Calculated properties

Li2ZrF6 (P-31m); LDA; theoretical band gap 6.8 eV
ordered GeS$_{0.5}$Se$_{0.5}$ (P2$_{1}$/m), -2.4% uniaxial strain along [100]; GW (G₀W₀@PBE); theoretical band gap 1.0 eV; vs measured: unstrained GeS0.5Se0.5 (alloy, Pnma): band gap 1.28 eV (optical absorption)
cubic spinel cadmium indate; GGA-PBEsol; theoretical band gap 0.8 eV
LaNiSi (I4$_{1}$md), -3% biaxial strain in the (001) plane; LDA; theoretical band gap 0.0 eV; vs measured: unstrained LaNiSi (I41md): band gap 0 eV (a metal, no gap)
InGaO$_{3}$ (R32); RPBE; theoretical band gap 1.1 eV; vs measured: InGaO3 (β-Ga2O3 type, C2/m): band gap 3.3 eV (approximate)
rhombohedral rubidium germanium iodide, +1.5% biaxial strain in the (10-10) plane; HSEsol; theoretical band gap 0.7 eV
dimolybdenum nitride (R$\bar{3}$m), -0.75% biaxial strain in the (0001) plane; GGA-PBE; theoretical band gap 0.0 eV; vs measured: unstrained Mo2N (phase not stated): band gap 0 eV (a metal, no gap)
cubic barium titanate; GW (G₀W₀@LDA); theoretical band gap 3.1 eV; vs measured: band gap 3.41 eV (thermal gap from high-temperature equilibrium conductivity (above 600 C), conductivity minimum vs PO2)